Simulation summary

Compound & Symmetry & System & Theory & Result & expt. \\
\hline
Heusler Ni2HfGa & - & - & hybrid DFT (HSE06) & lattice constant a 6.041 Å & a = 6.045 Å (diffraction) \\
rock-salt yttrium monosulfide & - & - & r2SCANh & C33 244 GPa; C44 25.2 GPa; C66 25.2 GPa & C44 30 GPa \\
Mg2GeSe4 & Pnma & on the r2SCAN structure & G0W0 from PBE & theoretical energy gap 2.8 eV & band gap 2.02 eV (orthorhombic, single crystal) \\
rhombohedral gallium fluoride (GaF3) & #167 & on the r2SCAN structure & diffusion Monte Carlo & cohesion energy 4.48 eV atom⁻¹ & cohesive energy 4.35 eV per atom (heats of formation) \\
CaGa2O4 & Pna21 & - & HSE06+D3 & E_f -2.4 eV atom⁻¹ & - \\
Sm2Ti2O5S2 & I4/mmm & - & r2SCAN+D4 & lattice constant a 3.808 Å; c 23.065 Å & a = 3.819, c = 22.964 Å (diffraction) \\
YMnO3 & P63cm & - & rVV10 & E_f -2.9 eV atom⁻¹ & - \\
chalcopyrite zinc germanium arsenide & #122 & - & vdW-DF-cx & lattice constant a 5.668 Å; c 11.202 Å & a = 5.672, c = 11.153 Å (chalcopyrite, 298 K) \\
orthorhombic C2 Co1 Lu1 & #38 & - & optB88-vdW & m_spin(Co) 0.00 Bohr magnetons & - \\
orthorhombic Ag1 Cs2 S4 V1 & #70 & - & vdW-DF3-opt2 & E_f -1.1 eV atom⁻¹ & - \\
LiCu3TiS4 & P-43m & - & DFT (r2SCAN) & cohesion energy 4.27 eV atom⁻¹ & - \\
Cu2ZnSnS4 & I-4 & - & PBE0 & volume per atom 20 Å^3/atom & volume 20.02 Å³/atom (293 K, diffraction) \\